{"formula": "P2 Se3 V3", "sg": "P-62m", "xc": "DFT (PBEsol)", "crystallographic density Dx [g/cc]": 5.969, "mean nearest-neighbor separation [Å]": 2.425, "lattice constant a [Å]": 6.926, "lattice parameter c [Å]": 3.024, "mean distance d_avg of the 6 nearest atoms from the P site [Å]": 2.596}
{"formula": "MgTiPBr", "sg": "Pmm2", "xc": "DFT (PBEsol)", "crystallographic density Dx [g/cc]": 3.034, "mean nearest-neighbor separation [Å]": 2.457, "lattice constant a [Å]": 3.985, "cell length b [Å]": 4.275, "lattice parameter c [Å]": 5.880, "mean distance d_avg of the 4 nearest atoms from the Ti site [Å]": 2.516}
{"formula": "zirconium nitride (ZrN)", "sg": "P6₃/mmc", "xc": "DFT (PBEsol)", "crystallographic density Dx [g/cc]": 7.402, "mean nearest-neighbor separation [Å]": 2.278, "lattice constant a [Å]": 3.165, "lattice parameter c [Å]": 5.442, "mean distance d_avg of the 6 nearest atoms from the Zr site [Å]": 2.278, "lab value": "ZrN (Fm-3m): density 7.29 g/cm³"}
{"formula": "TaMoSe4", "sg": "P-6m2", "xc": "rev-vdW-DF2", "crystallographic density Dx [g/cc]": 7.707, "mean nearest-neighbor separation [Å]": 2.573, "lattice constant a [Å]": 3.377, "lattice parameter c [Å]": 12.93, "mean distance d_avg of the 3 nearest atoms from the Se site [Å]": 2.573}
{"formula": "B1 In1 N1 P1", "sg": "P3m1", "xc": "PBE+D3(BJ)", "crystallographic density Dx [g/cc]": 4.417, "mean nearest-neighbor separation [Å]": 1.986, "lattice constant a [Å]": 3.362, "lattice parameter c [Å]": 6.553, "mean distance d_avg of the 3 nearest atoms from the In site [Å]": 2.030}
{"formula": "Ga5 P1 Sb4", "sg": "R3m", "xc": "DFT (PBE)", "crystallographic density Dx [g/cc]": 5.118, "mean nearest-neighbor separation [Å]": 2.593, "lattice constant a [Å]": 4.302, "lattice parameter c [Å]": 52.63, "mean distance d_avg of the 4 nearest atoms from the Ga site [Å]": 2.635}
{"formula": "aluminum antimonide (AlSb)", "case": "uniaxial strain ε = -2.4% along [110]", "xc": "DFT (PBEsol)", "crystallographic density Dx [g/cc]": 4.284, "mean nearest-neighbor separation [Å]": 2.648, "smallest first-neighbour distance of aluminum [Å]": 2.648, "longest Al–neighbour distance in the first coordination sphere [Å]": 2.664, "average lateral strain [%]": 0.615, "lab value": "unstrained AlSb (cubic, F-43m): density 4.26 g/cm³ (298 K)"}
{"formula": "Na2 O3 Si1", "sg": "Cmc2₁", "xc": "DFT (PBE)", "crystallographic density Dx [g/cc]": 2.542, "mean nearest-neighbor separation [Å]": 1.862, "lattice constant a [Å]": 10.62, "cell length b [Å]": 6.155, "lattice parameter c [Å]": 4.878, "mean distance d_avg of the 4 nearest atoms from the Na site [Å]": 2.369, "lab value": "density 2.61 g/cm³ (298 K), a = 10.43, b = 6.02, c = 4.81 Å (diffraction, on the paper's own axes)"}
{"formula": "lead zirconium sulfide (Pb₃Zr₂S₇)", "sg": "I4/mmm", "xc": "DFT (PBEsol)", "crystallographic density Dx [g/cc]": 5.814, "mean nearest-neighbor separation [Å]": 2.600, "lattice constant a [Å]": 4.944, "lattice parameter c [Å]": 24.04, "average first-shell bond length around the S site [Å]": 2.483}
{"formula": "gallium aluminum nitride (GaAlN₂)", "sg": "R-3m", "xc": "DFT (PBEsol)", "crystallographic density Dx [g/cc]": 5.852, "mean nearest-neighbor separation [Å]": 2.058, "lattice constant a [Å]": 2.924, "lattice parameter c [Å]": 28.68, "mean distance d_avg of the 6 nearest atoms from the Ga site [Å]": 2.093}
{"formula": "B3 In1 N4", "sg": "Imm2", "xc": "PBE+D3(BJ)", "crystallographic density Dx [g/cc]": 3.698, "mean nearest-neighbor separation [Å]": 1.526, "lattice constant a [Å]": 2.688, "cell length b [Å]": 13.28, "lattice parameter c [Å]": 5.113, "mean distance d_avg of the 3 nearest atoms from the In site [Å]": 1.885}
{"formula": "Al1 In1 P1 Sb1", "sg": "Pmm2", "xc": "DFT (PBE)", "crystallographic density Dx [g/cc]": 4.373, "mean nearest-neighbor separation [Å]": 2.550, "lattice constant a [Å]": 4.245, "cell length b [Å]": 4.322, "lattice parameter c [Å]": 6.096, "mean distance d_avg of the 4 nearest atoms from the Al site [Å]": 2.561}
{"formula": "Re1 S2 Te2 V1", "sg": "P-6m2", "xc": "rev-vdW-DF2", "crystallographic density Dx [g/cc]": 7.224, "mean nearest-neighbor separation [Å]": 2.546, "lattice constant a [Å]": 3.392, "lattice parameter c [Å]": 12.84, "mean distance d_avg of the 6 nearest atoms from the V site [Å]": 2.668}
{"formula": "zinc phosphide (Zn₃P₂)", "sg": "Ia-3", "case": "biaxially strained by +3% in the (001) plane", "xc": "DFT (PBE)", "crystallographic density Dx [g/cc]": 4.428, "mean nearest-neighbor separation [Å]": 2.396, "smallest first-neighbour distance of zinc [Å]": 2.375, "longest Zn–neighbour distance in the first coordination sphere [Å]": 2.782, "perpendicular strain ε⊥ along the (001) normal [%]": -3.036, "lab value": "unstrained Zn3P2 (tetragonal, P42/nmc): density 4.54 g/cm³ (X-ray)"}
{"formula": "C2 Ge2 Hf3 Sn1", "sg": "Pmm2", "xc": "DFT (PBEsol)", "crystallographic density Dx [g/cc]": 8.321, "mean nearest-neighbor separation [Å]": 2.268, "lattice constant a [Å]": 3.450, "cell length b [Å]": 3.890, "lattice parameter c [Å]": 12.24, "mean distance d_avg of the 2 nearest atoms from the Hf site [Å]": 2.134}
{"formula": "lithium manganese oxide (Li₂MnO₃)", "sg": "C2/m", "xc": "DFT (PBEsol)", "remark": "not the ground state", "crystallographic density Dx [g/cc]": 2.806, "mean nearest-neighbor separation [Å]": 1.790, "lattice constant a [Å]": 9.516, "cell length b [Å]": 5.561, "lattice parameter c [Å]": 5.452, "lattice parameter β (conventional cell) [deg]": 106.6, "lab value": "Li2MnO3 (monoclinic, C2/m): density 3.9 g/cm³"}